wurtzite CuH: theory against experiment

Volume: calculated: r2SCAN meta-GGA 7.87 Å³/atom; PBEsol, at 300 K with vibrations, on the crystal relaxed again in that 7.98 Å³/atom; HSE06 hybrid DFT 8.12 Å³/atom; GGA-PBE 8.11 Å³/atom; rVV10 8.32 Å³/atom; MS2 7.77 Å³/atom; revPBE 8.31 Å³/atom; r2SCAN0 7.99 Å³/atom; PBE0 8.11 Å³/atom; PET-OMAD-S (machine-learned potential) 7.694 Å³/atom; vdW-DF3-opt2 8 Å³/atom; GGA-PBEsol 7.793 Å³/atom; PBEsol+D3(BJ) 7.423 Å³/atom; DFT-LDA 7.481 Å³/atom | measured: 8.36 Å³/atom (diffraction)
Formation energy: calculated: HSE06 hybrid DFT 0.053 eV/atom; B3LYP 0.086 eV/atom; BEEF-vdW 0.219 eV/atom; optB86b-vdW 0.14 eV/atom; optB88-vdW 0.141 eV/atom; GGA-PBEsol 0.082 eV/atom; GGA-PBE 0.137 eV/atom; r2SCAN meta-GGA 0.116 eV/atom; PET-OMAD-S (machine-learned potential) 0.077 eV/atom; PBE0 0.044 eV/atom; vdW-DF-cx 0.142 eV/atom; BLYP 0.173 eV/atom; r2SCANh 0.077 eV/atom; the RPA on formation and cohesion (on PBEsol's orbitals) 0.14 eV/atom | measured: 21 kJ/mol, or 0.109 eV/atom (formation enthalpy, 298 K, standard heat of formation)
Density: calculated: r2SCAN+rVV10 6.89 g/cm³; GGA-PBEsol 6.878 g/cm³; GGA-PBE 6.592 g/cm³; r2SCAN meta-GGA 6.81 g/cm³ | measured: 6.38 g/cm³ (298 K); 6.39 g/cm³ (wurtzite)
Bulk modulus: calculated: revPBE 101 GPa; GGA-PBE 110 GPa; GGA-PBEsol 126.8 GPa; rev-vdW-DF2 111 GPa; optB88-vdW 106 GPa; SCAN 121 GPa; HSE06 hybrid DFT 103 GPa; PBE0 104 GPa; r2SCAN meta-GGA 119 GPa; DFT-LDA 141 GPa; HSE06+D3 123 GPa; vdW-DF3-opt2 112 GPa; BEEF-vdW 94.3 GPa; PBE+D3(BJ) 127 GPa | measured: 72.5 GPa (298 K, DAC XRD compression); 72 GPa (wurtzite, powder, equation of state from earlier experiment)
Lattice constant a: calculated: PBE0 2.864 Å; r2SCAN meta-GGA 2.828 Å; r2SCAN+D4 2.822 Å; optB86b-vdW 2.843 Å; HSE06+D3 2.805 Å; r2SCAN+D3 2.807 Å; DFT-LDA 2.785 Å; GGA-PBEsol 2.828 Å; vdW-DF-cx 2.829 Å; LAK 2.89 Å; RPBE 2.893 Å; HSE06 hybrid DFT 2.866 Å; PBE+D3 2.809 Å; GGA-PBE 2.861 Å | measured: 2.893 Å (wurtzite); 2.89 Å (wurtzite, X-ray and neutron diffraction); 2.899 Å (wurtzite); 2.9 Å (wurtzite (B4))
Lattice constant c: calculated: BEEF-vdW 4.644 Å; DFT-LDA 4.431 Å; PBE0 4.563 Å; r2SCAN+D3 4.502 Å; optB88-vdW 4.612 Å; GGA-PBE 4.575 Å; GGA-PBEsol 4.5 Å; HSEsol 4.502 Å; AM05 4.476 Å; HSE06 hybrid DFT 4.565 Å; vdW-DF2 4.826 Å; revPBE 4.613 Å; r2SCAN meta-GGA 4.532 Å; r2SCAN+rVV10 4.521 Å | measured: 4.614 Å (wurtzite); 4.62 Å (wurtzite (B4)); 4.61 Å (wurtzite, X-ray and neutron diffraction)